LaYRu2Pb2Si2 (space group P-1); HSE06; V/N 21.5 Å³/atom
SnAg$_{2}$Ba$_{2}$ (space group C2/c); PET-MAD-S 1.6 (machine-learned potential); V/N 30.9 Å³/atom
Mo$_{5}$Ti$_{3}$Ta (space group Cm); PET-OMat-S (machine-learned potential); V/N 16.2 Å³/atom
BiCaO$_{3}$ (space group P2$_{1}$/c); PBEsol; V/N 14.3 Å³/atom
Pt$_{2}$MgCa$_{2}$ (space group Immm); r2SCAN; V/N 22.0 Å³/atom
PtCoMnV (space group P$\bar{1}$); PBEsol (remark: doubtful); V/N 12.1 Å³/atom
CdZn$_{2}$S$_{3}$ (space group Cmc2$_{1}$); SevenNet-0 (machine-learned potential); V/N 22.0 Å³/atom
WV$_{2}$ (space group C2/m); SevenNet-l3i5 (machine-learned potential); V/N 14.3 Å³/atom
PbIn$_{2}$HgI$_{4}$ (space group C2/m); r2SCAN; V/N 39.5 Å³/atom
HgMgS$_{2}$ (space group Pna2$_{1}$); HSE06; V/N 24.2 Å³/atom
V$_{4}$TiZrGe$_{4}$ (space group P4/m); r2SCAN; V/N 15.2 Å³/atom
AgCuIn2Te3S (space group Cm); PBEsol; V/N 28.7 Å³/atom
MoCu$_{2}$Se$_{4}$ (space group P$\bar{4}$2m); rev-vdW-DF2; V/N 23.6 Å³/atom
PtNi$_{3}$La$_{2}$Si$_{3}$Ge (space group P$\bar{4}$m2); SevenNet-0 (machine-learned potential); V/N 17.0 Å³/atom
Al$_{5}$CrV$_{3}$ (space group Imm2); PBEsol; V/N 13.9 Å³/atom
Cr2Co3Ni3 (space group Fmmm); r2SCAN (remark: doubtful); V/N 10.9 Å³/atom
MgPbBaN$_{6}$Ge$_{6}$O$_{6}$ (space group R3); MACE-MPA-0 (machine-learned potential); V/N 16.0 Å³/atom
Pt (space group P63/mmc); MEAM (force field); V/N 15.0 Å³/atom [measured: Pt (Fm-3m): volume = 15.08 Å³/atom (diffraction)]
Ni$_{10}$TiTa (space group C2/m); r2SCAN; V/N 11.3 Å³/atom
Al2PAs (space group I-42d); PBEsol; V/N 21.6 Å³/atom
In$_{4}$SiCS$_{2}$ (space group I$\bar{4}$2m); PBEsol; V/N 23.4 Å³/atom
rhombohedral indium monoselenide; rVV10; V/N 30.6 Å³/atom
Po (space group Pm-3m); PBEsol; V/N 35.8 Å³/atom [measured: volume = 37.43 Å³/atom (283 K, diffraction)]
Pt$_{7}$V (space group I4/mmm); r2SCAN; V/N 15.0 Å³/atom
rubidium silver bismuth chloride (Rb$_{2}$AgBiCl$_{6}$) (space group I4/m); PBEsol; V/N 29.1 Å³/atom
tritin tetroxide (Sn$_{3}$O$_{4}$) (space group Pbam); r2SCAN; V/N 16.4 Å³/atom
Ni$_{4}$Rh$_{2}$WNb (space group Cmmm); PBEsol; V/N 12.6 Å³/atom
Nb$_{2}$NiS$_{4}$TeSe (space group P$\bar{1}$); rVV10; V/N 21.3 Å³/atom
CuAgIn2Sn2Se8 (space group Imm2); PBEsol; V/N 24.6 Å³/atom
Fe$_{2}$VTiTa$_{2}$ (space group C2/m); PBEsol; V/N 13.8 Å³/atom
Au4Cu4Sn (space group I4/m); PBEsol; V/N 15.4 Å³/atom
ZnAgPdCa (space group R3m); PBEsol; V/N 20.2 Å³/atom